Simulation summary

Within revPBE, cubic FNaO<sub>3</sub> (P2<sub>1</sub>3) is found to have a mean electron effective mass of 4.80 m_e.
Within PBE+D3(BJ), monoclinic Se<sub>5</sub>Te (C2) (-2.4% equibiaxial strain in (001)) is found to have an energy relative to the unstrained cell of 4.163 meV/atom and a mean in-plane stress, positive in tension of -0.924 GPa.
Within PBEsol, cubic AlCoMoTi (F-43m) (remark: doubtful) is found to have a mean Fermi velocity of 2.374 10⁵ m/s.
orthorhombic GeO<sub>4</sub>Ti (Cmmm) was studied in LDA, where its computed smallest direct gap equals 1.101 eV.
Within PBE+D3, trigonal C<sub>6</sub>Si<sub>5</sub>Sn (P3m1) is found to have a hole mass (harmonic mean over directions) of 0.617 m_e.
monoclinic Cd<sub>3</sub>Se<sub>2</sub>Te<sub>2</sub>Zn (Pm) (-0.75% equibiaxial strain in (001)) was studied in SCAN, where its computed band gap equals 0.81 eV.
Within r2SCAN, rhombohedral sodium bismuthate (R3c) is found to have an elastic constant C33 of 160.2 GPa, an elastic constant C44 of 75.24 GPa, a Poisson's ratio (Hill average) of 0.255, a longitudinal speed of sound in a polycrystal of 5.229 km/s, a transverse speed of sound in a polycrystal of 2.998 km/s and an elastic Debye temperature of 419.9 K.
Within PW91+U, rhombohedral InNi<sub>2</sub>O<sub>6</sub>Sb (R3) (-1% equibiaxial strain in (0001)) is found to have a largest spin moment on one atom of 1.714 μB. Measurements on unstrained InNi2O6Sb (trigonal corundum-related Ni3TeO6 type, R3) find an ordered moment of 1.89 μB (for Ni, 1.7 K, neutron powder diffraction).
Within PBE+U, tetragonal NaNiO<sub>4</sub>Ta (P4<sub>3</sub>22) is found to have a net magnetic moment of 0.29 μB/atom.
Within HSE06, a sheet of ScGe2SbS5 is found to have a computed smallest direct gap of 1.193 eV.
Within PET-OMat-S (machine-learned potential), hexagonal trititanium aluminide (P6<sub>3</sub>/mmc) is found to have a formation energy of -0.28 eV/atom. In experiments on Ti3Al (P63/mmc), the formation enthalpy is -101.2 kJ/mol (from fcc Al and alpha-Ti).
Ti2SiGe (P-6m2) (+1% biaxial strain in the (11-20) plane) was studied in LDA, where its volume equals 16.5 Å³/atom.